LDA run on Au2ZnGeSe4 in I-42m finished: density of states within about 0.2 eV of the Fermi level = 0.099 states/eV per atom
HSE06 run on AlLa2 in P4/mmm (remark: without LO-TO splitting) finished: top optical phonon = 217 cm-1
HSE06 run on Mg-La-Ti compound Mg6LaTi in P4/mmm (remark: not the ground state) finished: calculated band gap = 0.0 eV
HSE06 run on ordered Sn2.5Ge1.5C in Cm finished: volume = 23 Å³/atom
HSE06 run on Ca-Mg-In compound CaMgIn2 in Fm-3m (remark: doubtful: it includes the strain energy of another functional's geometry) finished: energy of formation = -0.3 eV/atom
PBEsol run on W-Co-In compound WCo3In2 in P4/mmm (remark: without LO-TO splitting) finished: top optical phonon = 239 cm-1
PBEsol run on MgMoO4 (magnesium molybdenum oxide) in Cmcm finished: hole mass (harmonic mean over directions) = 1.372 m_e, shear modulus (Hill average) = 40.29 GPa, Young's modulus (Hill average) = 98.84 GPa, Poisson's ratio (Hill average) = 0.227, longitudinal speed of sound in a polycrystal = 5.418 km/s
r2SCAN+rVV10 run on MnNiPdO6 in P312 finished: lattice constant a = 4.999 Å, lattice constant c = 4.350 Å, density = 5.575 g/cm³, mean distance to the nearest neighbour = 1.893 Å
HSE06 run on ZrNbGa2Sb2 (zirconium niobium gallium antimonide) in P4mm (remark: without LO-TO splitting) finished: top optical phonon = 218 cm-1
r2SCAN run on BaAuIn3 in I4mm, +2% biaxial strain in the (110) plane finished: strain normal to the (110) plane = -1.830 %
PET-OMat-S (machine-learned potential) run on Nb-Pd-Ga compound NbPdGa in P-6m2 finished: lowest optical phonon at the zone centre (negative if imaginary) = 106.3 cm⁻¹
PET-OMAD-S (machine-learned potential) run on In2AlP3 in P3m1 finished: energy of formation = -0.3 eV/atom
HSE06+D3(BJ) run on In4SeS3 in Cm, -1% biaxial strain in the (100) plane finished: lowest optical phonon at the zone centre (negative if imaginary) = 46.62 cm⁻¹
HSE06 run on Nb-Pt compound Nb5Pt in Cmmm finished: volume = 17 Å³/atom
evGW0@r2SCAN run on H2InBr5 in P1 finished: calculated band gap = 5.7 eV
PBEsol run on SrAl2SnO6 in R-3 finished: bulk modulus = 115 GPa
r2SCAN-L run on cubic Laves phase NbCo2, +2% uniaxial strain along [111] finished: density of states within about 0.2 eV of the Fermi level = 1.617 states/eV per atom, energy relative to the unstrained cell = 4.792 meV/atom, uniaxial stress, positive in tension = 6.394 GPa
LDA (VWN) run on HfZrTa2Si2 (hafnium zirconium tantalum silicide) in Fmm2 finished: density of states within about 0.2 eV of the Fermi level = 0.556 states/eV per atom
PBEsol run on InGa3PSb2As in Pmm2, -2% uniaxial strain along [001] finished: calculated band gap = 0.0 eV
LDA run on B2 RuGa finished: volume = 13 Å³/atom; vs observed: volume 13.64 Å³/atom (diffraction)
HSE06 run on wurtzite CdO finished: calculated band gap = 1.1 eV; vs observed: CdO (Fm-3m): optical gap 2.5 eV
PBEsol run on Co2Al2PbSi (cobalt aluminum lead silicide) in Imma finished: density of states within about 0.4 eV of the Fermi level = 0.449 states/eV per atom, spin polarisation near the Fermi level = 9.01 %, shear modulus (Hill average) = 64.84 GPa, Young's modulus (Hill average) = 164.0 GPa, largest spin moment on one atom = 0.511 μB, Poisson's ratio (Hill average) = 0.265
HISS run on Ti-Ag compound Ti3Ag4 in I4/mmm finished: density of states within about 0.2 eV of the Fermi level = 0.356 states/eV per atom, spin polarisation near the Fermi level = 5.26 %, largest spin moment on one atom = 1.026 μB
rev-vdW-DF2 run on γ-InSe in R3m, -1.2% biaxial strain in the (0001) plane finished: volume = 29 Å³/atom
GFN1-xTB (tight binding) run on Ge3Si2C in I-4m2 finished: volume = 20 Å³/atom
HSE06 run on GdTaO4 in P2/c, +2% biaxial strain in the (001) plane (remark: without LO-TO splitting) finished: top optical phonon = 804 cm-1
PBEsol run on Hf-Co-Al compound Hf2Co3Al in R-3m finished: volume = 14 Å³/atom
r2SCAN+D3(BJ) run on CuIn in P63/mmc, -3% uniaxial strain along [1-100] finished: volume = 18 Å³/atom
PBEsol run on CaPt3B (calcium platinum boride) in P4mm, on the lattice of LaPt3B finished: density of states within about 0.2 eV of the Fermi level = 0.357 states/eV per atom, Drude plasma energy (mean over directions) = 4.532 eV, Drude plasma energy (in the basal plane) = 4.404 eV, Drude plasma energy (along c) = 4.777 eV, resistivity times mean free path, ρλ (mean over directions) = 15.12 10⁻¹⁶ Ω m², resistivity times mean free path, ρλ (in the basal plane) = 16.88 10⁻¹⁶ Ω m²
r2SCAN run on Ge2SSe3 in C2 finished: mean electron mass = 0.85 m_e
HISS run on Mg3Zr2 in R-3m, +3% biaxial strain in the (0001) plane finished: lowest optical phonon at the zone centre (negative if imaginary) = 66.76 cm⁻¹
LDA run on Hf2ZrTiSe8 (hafnium zirconium titanium selenide) in P3m1 (remark: doubtful: it includes the strain energy of another functional's geometry) finished: energy of formation = -1.3 eV/atom